First-principles data

CrB-type niobium monoboride, +0.8% (001) biaxial strain / GGA-PBEsol / atomic volume: 11.4 Å^3/atom; vs measured: unstrained NbB (Cmcm): volume 11.39 Å³/atom (diffraction)
SrCaPt3Zn (R3m, rhombohedral), pressurized to 15 GPa / HSE / atomic volume: 17.3 Å^3/atom
KZnSb (P-6m2) / HSE / atomic volume: 32.2 Å^3/atom; vs measured: KZnSb (P63/mmc): volume 31.24 Å³/atom (diffraction)
Sc2Pd2AgAu (Amm2, orthorhombic) / PET-MAD-S 1.6 (machine-learned potential) / atomic volume: 17.6 Å^3/atom
MgZn2Se3 (Imm2, orthorhombic) / r²SCAN / atomic volume: 23.9 Å^3/atom
NaGeP (R3m, rhombohedral) / DFT-LDA / atomic volume: 20.9 Å^3/atom
GaAl3P3Sb (R3m, rhombohedral) / HSE / atomic volume: 22.5 Å^3/atom
InGeBi (Cm) / SOGGA11 / atomic volume: 25.6 Å^3/atom
ordered PtS0.5Se1.5 (Cm, monoclinic), pressurized to 4 GPa / HSE06+D3(BJ) / atomic volume: 17.6 Å^3/atom
ZrN (zirconium nitride) (R3m, rhombohedral) / r²SCAN-L / atomic volume: 12.3 Å^3/atom; vs measured: ZrN (Fm-3m): volume 11.99 Å³/atom (diffraction)
InTaO4 (Cmmm), +1% uniaxial strain along [100] / DFT-LDA / atomic volume: 12.1 Å^3/atom; vs measured: unstrained InTaO4 (P2/c): volume 11.98 Å³/atom (diffraction)
CuInGe2O6 (R3, rhombohedral) / GGA-PBEsol / atomic volume: 10.2 Å^3/atom
Zr4SiC2S (P-6m2, hexagonal) / PET-OMat-S (machine-learned potential) / atomic volume: 15.9 Å^3/atom
TaPdRhAl (I4/mmm, tetragonal) / r²SCAN / atomic volume: 14.7 Å^3/atom
Hf3N4 (hafnium(IV) nitride) (C2/m, monoclinic) / GGA-PBEsol / atomic volume: 12.8 Å^3/atom; vs measured: Hf3N4 (I-43d): volume 10.75 Å³/atom (diffraction)
MgCd5Te6 (P3m1) / PET-OMAD-S+D3(BJ) (machine-learned potential) / atomic volume: 32.8 Å^3/atom
Sr2RuAlO6 (Fm-3m), +1% biaxial strain in the (001) plane / HSE12s (remark: not the ground state) / atomic volume: 11.3 Å^3/atom
InGa2N3 (I-4m2, tetragonal), -1.5% [001] uniaxial strain / GFN1-xTB (tight binding) / atomic volume: 14.1 Å^3/atom
Ge4SSeTe2 (R-3m) / r²SCAN / atomic volume: 23.7 Å^3/atom
MnFeAl (Fmm2, orthorhombic) / r²SCAN (remark: doubtful: it relaxed to a cell whose proportions differ from the given one's by over 8%) / atomic volume: 12.7 Å^3/atom
Lu2TeSeH2 (P-6m2, hexagonal), 1/1 superlattice / GGA-PBEsol / atomic volume: 16.2 Å^3/atom
Sc3RhZn2 (P4/mmm, tetragonal) / GGA-PBEsol / atomic volume: 17.4 Å^3/atom
CF5NS2 (P-1), at 4 GPa / r²SCAN+D3(BJ) / atomic volume: 12.2 Å^3/atom; vs measured: CF5NS2 (P-1) at ambient pressure: volume 15.72 Å³/atom (diffraction)
Ga2AlAs3 (P3m1, trigonal), +1.2% (0001) biaxial strain / HSE / atomic volume: 23.4 Å^3/atom
Sr2Pb2Ge2Sb3As (Cm, monoclinic) / GGA-PBEsol / atomic volume: 29.4 Å^3/atom
CuF3 (P6322) / WC / atomic volume: 10.7 Å^3/atom
BaSr2Pb3Se6 (C2/m, monoclinic) / HSE / atomic volume: 31.2 Å^3/atom
Ta3MoRu4Au4 (Imm2, orthorhombic) / GGA-PBEsol / atomic volume: 15.9 Å^3/atom
NiGaO3 (P63/mmc, hexagonal), -0.5% (11-20) biaxial strain / HSEsol / atomic volume: 9.7 Å^3/atom
YRhPtAu (Pmmm) / PET-OMAD-S (machine-learned potential) / atomic volume: 16.9 Å^3/atom
LaCd2HgSi (I4mm, tetragonal) / HSE / atomic volume: 23.4 Å^3/atom
Tl2Au2Se3S (Amm2, orthorhombic), +1.2% [010] uniaxial strain / HISS / atomic volume: 27.4 Å^3/atom